Calculated properties

| crystal | symmetry | system | theory | result | measured |
|---|---|---|---|---|---|
| intermetallic Ti$_2$RuRh$_5$ | #139 | - | PET-OMAD-S (machine-learned potential) | volume 13.7 Å³/atom | - |
| Sc$_3$InB$_2$N$_6$ | #38 | - | DFT (PBEsol) | density of states within about 0.4 eV of the Fermi level 0.106 states/eV per atom | - |
| hafnium rhodium phosphide HfRh$_2$P$_2$ | #164 | - | PET-OMat-S (machine-learned potential) | lowest optical phonon at the zone centre (negative if imaginary) 113.9 cm⁻¹ | - |
| intermetallic FeCoPtAu$_5$ | #25 | - | HSEsol | calculated band gap 0.00 eV | - |
| intermetallic Sc$_5$Pt$_4$Zn | #123 | - | DFT (r2SCAN) | formation energy -1.15 eV/atom | - |
| cesium nickel rhodium sulfide Cs$_2$NiRhS$_4$ | #13 | uniaxial [010] strain of -1% | hybrid DFT (HSE06) | magnetic moment 0.12 μB/atom | - |
| tin iodide SnI$_4$ | #121 | - | HSE06+D3 | calculated smallest direct gap 3.034 eV | SnI4 (Pa-3): optical gap = 2.6 eV (film, UV-vis absorption) |
| CsGdTe2 | P63/mmc | - | SOGGA | volume 37.9 Å³/atom | - |
| C$_5$H$_{10}$N$_2$NiO$_8$ | #2 | at 4 GPa | r2SCAN+rVV10+SOC | magnetic moment 0.08 μB/atom | - |
| titanium aluminum gallium nitride Ti$_6$AlGa$_2$N$_3$ | #15 | - | DFT (r2SCAN) | density 5.276 g/cm³; mean distance to the nearest neighbour 2.256 Å; lattice constant a 5.168 Å; lattice constant b 8.954 Å; lattice constant c 13.60 Å; β of the conventional cell 97.25 ° | - |
| cadmium scandium tin oxide CdSc$_2$SnO$_6$ | #146 | fixed MgSc$_2$SnO$_6$ cell | SevenNet-l3i5 (machine-learned potential) | elastic constant C44 64.28 GPa; Poisson's ratio (Hill average) 0.367; longitudinal speed of sound in a polycrystal 7.066 km/s; transverse speed of sound in a polycrystal 3.238 km/s; elastic Debye temperature 476.5 K | - |
| WTa$_2$S$_4$Se$_2$ | #187 | (0001) biaxial strain, ε = -4.5% | rev-vdW-DF2 | volume 18.6 Å³/atom | - |